Formula & Symmetry & System & Method & Remark & Result & experimental value \\
\hline
zeta′-Au5Sn & - & copper substitutional on gold (next to 10 Au and 2 Sn), 1 out of 20 & DFT-PBEsol & - & electronic density of states near the Fermi level (within about 0.4 eV) 0.289 states/eV per atom & - \\
Ir4MgZnAl2 & I4/mmm, #139 & - & DFT (LDA) & - & mean atomic volume 13.3 Å³/atom & - \\
Sc2AgGa2 & P4/mbm, #127 & - & MACE-MPA-0 (machine-learned potential) & - & mean atomic volume 19.4 Å³/atom & - \\
Li3BrI2 & Imm2 & - & DFT-PBEsol & - & formation energy from the elements -1.46 eV atom⁻¹ & - \\
Y6RhZn5 (010) surface & Cmmm, #65 & 14.8 Å thick layer & DFT-r2SCAN & - & electronic density of states near the Fermi level (within about 0.2 eV) 0.686 states/eV per atom & - \\
EuAl2Ge2 & P-3m1 & (11-20) surface, 4.2 Å film & DFT-HSE06 & doubtful & EA 3.59 eV & - \\
Mg4In3 & Immm, #71 & - & DFT-r2SCAN & - & formation energy from the elements -0.12 eV atom⁻¹ & - \\
La2Sc2Ge2N (100) surface & I4/mmm, #139 & 10.9 Å thick layer & DFT-HSE06 & - & electronic density of states near the Fermi level (within about 0.2 eV) 0.420 states/eV per atom & - \\
CuAl3 & R-3m & (11-20) surface, 4.2 Å film & DFT-HSE06 & - & computed electronic band gap 0.00 eV & - \\
low-cristobalite AlPO4 & C2221 & (110) surface, 5.1 Å film & DFT-PBEsol & - & VBM depth below vacuum 8.46 eV & - \\
Sc3Fe2RuSi3 & Amm2, #38 & - & PBEsol+DMFT & - & largest long-lived d-shell local moment in the paramagnetic state 0.419 Bohr magnetons; maximum equal-time d-shell moment 1.762 Bohr magnetons; quasi-particle mass in units of the bare band mass 1.526 & - \\
TaRu3Al2 (110) surface & P4/mmm, #123 & 4.3 Å thick layer & rVV10 & - & E_vac − E_F 4.83 eV & - \\
Fe3As (0001) surface & P63/mmc, #194 & 10.5 Å thick layer & r2SCAN+rVV10 & - & computed electronic band gap 0.00 eV & - \\
V3Mo8 (100) surface & C2/m, #12 & 4.7 Å thick layer & DFT-PBEsol & - & surface energy 3.33 J m-2 & - \\
Be2In4SiGeN8 & Amm2, #38 & - & DFT-r2SCAN & - & electron band mass 0.18 m₀ & - \\
IrCo (10-11) surface & R-3m, #166 & 9.1 Å thick layer & DFT-r2SCAN & doubtful: the cells may differ in a second way, such as a distortion that only some of them made, so their differences needn't come from the stated change & net magnetization 1.13 μB per atom & - \\
NbSn2S6 & R-3, #148 & - & rVV10 & - & c33 32.61 GPa; c44 9.68 GPa; polycrystalline Poisson's ratio ν (Hill average) 0.272 & - \\
Ba2MgB2S6 (100) surface & C2/m, #12 & 14.9 Å thick layer & DFT-HSE06 & - & EA 2.27 eV & - \\
Y6PdCu5 & Cmmm, #65 & - & r2SCAN+SOC & doubtful: it includes the strain energy of another functional's geometry & formation energy from the elements -0.35 eV atom⁻¹ & - \\
Ga4Al3N7 & Cm, #8 & indium substitutional on gallium (site 4 of 4), 1 out of 8 & optB88-vdW & doubtful: it includes the strain energy of another functional's geometry & ΔE_sub 1.59 eV & - \\
NbV5MoMn & Amm2, #38 & - & DFT-r2SCAN & - & electronic density of states near the Fermi level (within about 0.4 eV) 1.068 states/eV per atom; alloy formation enthalpy from the Cmmm parent compounds Nb6MoMn and V6MoMn 31.38 meV atom⁻¹ & - \\
Sc3HfPt12 & P4/mmm, #123 & neutral missing platinum atom (site 1 of 5), 32-site supercell & DFT-r2SCAN & - & electronic density of states near the Fermi level (within about 0.4 eV) 0.532 states/eV per atom & - \\
CrNi5 & P4/mmm, #123 & - & DFT-r2SCAN & - & electronic density of states near the Fermi level (within about 0.2 eV) 1.152 states/eV per atom; spin polarization near E_F -40.15 %; max. atomic spin moment m_s 0.765 Bohr magnetons & - \\
Sc3Si5 & P-62m, #189 & - & OFR2 & doubtful: it includes the strain energy of another functional's geometry & formation energy from the elements -0.61 eV atom⁻¹ & Sc3Si5 (AlB2 type, P6/mmm): formation enthalpy = -569 kJ/mol (298 K) \\
IrRh2 & - & (001) film, about 11 Å thick, with platinum in place of the outermost iridium & DFT-HSE06 & - & electronic density of states near the Fermi level (within about 0.2 eV) 0.900 states/eV per atom & - \\
Ni4SnSiO8 & F-43m, #216 & - & r2SCAN0 & - & max. atomic spin moment m_s 1.751 Bohr magnetons & - \\
YRh2Zn2 (101) surface & P4/mbm, #127 & 11.2 Å thick layer & DFT-r2SCAN & - & electronic density of states near the Fermi level (within about 0.2 eV) 0.377 states/eV per atom & - \\
La5Se4S & I4/mmm & (100) surface, 8.5 Å film & r2SCAN+SOC & doubtful & electronic density of states near the Fermi level (within about 0.2 eV) 0.690 states/eV per atom & - \\
Al7P4As3 & C2, #5 & tin substitutional on phosphorus (site 2 of 2), 1 out of 8 & PBEsol+D3 & doubtful & total magnetic moment per cell 0.018 Bohr magnetons; max. atomic spin moment m_s 0.005 Bohr magnetons & - \\
Zn3Al2O6 & R3m, #160 & neutral aluminum interstitial, 44-site supercell & BLYP & doubtful & total magnetic moment per cell 0.125 Bohr magnetons; max. atomic spin moment m_s 0.047 Bohr magnetons & - \\
hexagonal LaCl3 & P63/m & - & DFT-PBEsol & - & c44 26.58 GPa; polycrystalline Poisson's ratio ν (Hill average) 0.278; longitudinal sound velocity v_l (polycrystalline) 3.949 km/s; transverse sound velocity v_t of the polycrystalline aggregate 2.192 km/s; elastic Debye temperature θ_D 246.1 K & Debye temperature = 239 K (calorimetric, relaxation calorimetry) \\
KMoPO5Cl & P4/nmm, #129 & - & PET-OMat-S (machine-learned potential) & - & mean atomic volume 17.7 Å³/atom & - \\